Computed values

| compound | space group | case | functional | calculated smallest direct gap [eV] | measured |
|---|---|---|---|---|---|
| bronze-phase titanium dioxide | - | -1.5% biaxial strain in the (001) plane | DFT-PBE | 3.194 | unstrained TiO2 (anatase, I41/amd): smallest direct gap 3.98 eV (experiment quoted from earlier work) |
| Al3BiO6 | No. 146 | - | WC | 2.702 | - |
| ordered In0.5GaAl0.5O3 | No. 146 | -2.25% uniaxial strain along [1-100] | DFT-r2SCAN | 3.832 | - |
| N2OTiZr | No. 8 | - | DFT-HSE06 | 2.627 | - |
| O8P2W | No. 58 | - | HSE06@PBE | 3.501 | - |
| ordered Mg0.5Cd0.5Se | No. 156 | - | DFT-PBEsol | 1.305 | - |
| BaAl2TiO6 | R32 | - | DFT-HSE06 | 2.880 | - |
| zinc selenide | - | +1% biaxial strain in the (001) plane | GW (G₀W₀@PBE) | 2.268 | unstrained ZnSe (zincblende, F-43m): band gap 2.7 eV (298 K) |